| Compound | Space group | Case | Method | Remark | Result | measured |
|---|---|---|---|---|---|---|
| Pd3Cu | P63/mmc, hexagonal | - | HSEsol+SOC | - | V/N 13.8 A^3/atom | - |
| BaAg2Ga | R-3m | - | HSE | - | ΔEf -0.26 eV per atom | - |
| PdAu3N | Pm-3m | - | DFT-LDA | - | average DOS within approximately ±0.2 eV of the Fermi level 0.140 states/eV per atom | - |
| monocalcium aluminate (CaAl2O4) | P21/m, monoclinic | - | r2SCAN+D3(BJ) | without LO-TO splitting | highest Γ-point phonon frequency 768 cm⁻¹ | - |
| TiPt6Si4 | P-6m2, hexagonal | - | GGA-PBEsol | - | c33 286.1 GPa; c44 47.59 GPa; νH 0.398; polycrystalline longitudinal sound velocity 4.607 km/s; transverse wave speed cT in a polycrystalline solid 1.895 km/s; θD from elastic constants 259.8 K | - |
| hexagonal zinc metatitanate | - | -1.2% equibiaxial strain in (0001) | SG4 | - | V/N 10.1 A^3/atom | - |
| magnesium chromate (MgCrO4) | Cmcm, orthorhombic | - | DD-r2SCANH | - | calculated direct band gap 4.671 eV | - |
| MgHgSeTe | R3m, rhombohedral | - | PET-OMAD-S (machine-learned potential) | without LO-TO splitting | highest Γ-point phonon frequency 243 cm⁻¹ | - |
| cubic lanthanum dihydride | - | - | HISS | - | average DOS within approximately ±0.4 eV of the Fermi level 0.240 states/eV per atom | - |
| TlCdSbCl6 | P312, trigonal | - | HSE | - | calculated bandgap energy 3.82 eV | - |
| Nb2TiSiC4 | P3m1, trigonal | uniaxial [11-20] strain of +2.4%, laterally clamped | GGA-PBEsol | - | lowest optical phonon frequency at Γ (imaginary shown as negative) 87.87 cm⁻¹ | - |
| CrGaS3 | Cmc21, orthorhombic | - | optPBE-vdW | doubtful | hole effective mass (harmonic mean over directions) 1.956 m_0 | - |
| ScGa2AlN4 | Pmm2, orthorhombic | +1% [100] uniaxial strain | r²SCAN | - | maximum distance from Al to its first-shell neighbors 1.930 Å; avg. transverse strain εT -0.275 % | - |
| chromium disilicide (CrSi2) | Fddd, orthorhombic | +1% equibiaxial strain in (001) | rev-vdW-DF2 | without LO-TO splitting | highest Γ-point phonon frequency 491 cm⁻¹ | CrSi2 (P6222): highest zone-centre phonon 456 cm⁻¹ (the highest Raman-active mode, at 295 K, by Raman spectroscopy, on a single crystal) |
| strontium zinc oxide (SrZnO2) | Pnma, orthorhombic | - | AM05 | - | calculated bandgap energy 2.18 eV | SrZnO2 (Pnma): band gap 3.95 eV (nanostructure, optical absorption edge) |
| Mg3Zn4O7 | R3m, rhombohedral | - | rigid-ion Morse (force field) | - | V/N 11.8 A^3/atom | - |
| SiGeN2O | P1, triclinic | - | r2SCAN+D3(BJ)-ATM | - | direction-averaged optical dielectric constant 3.657; long-wavelength index of refraction (isotropic average) 1.912 | - |
| delafossite CuScO2 | R-3m | - | rigid-ion Morse (force field) | - | V/N 12.7 A^3/atom | volume 12.75 Å³/atom (diffraction) |
| Hg2SnSiAs4 | I-4, tetragonal | +1% equibiaxial strain in (001) | r²SCAN | - | elastic strain energy 1.214 meV atom⁻¹; ⟨σ∥⟩ (tension positive) 0.728 GPa | - |
| CaPd7 | Fm-3m, cubic | - | GGA-PBEsol | - | B0 160 GPa | - |
| Sr2PbSe3 | P-3m1, trigonal | - | HSE | - | calculated bandgap energy 2.39 eV | - |
| Rb2HgBr3Cl | Cm | - | MACE-MPA-0 (machine-learned potential) | - | V/N 37.9 A^3/atom | - |
| InAl3Sb4 | P3m1, trigonal | +3% equibiaxial strain in (11-20) | r²SCAN | - | V/N 32.2 A^3/atom | - |
| GeSiO4 | P2221, orthorhombic | at the lattice parameters of SnSiO4 | HSE | - | calculated direct band gap 5.624 eV | - |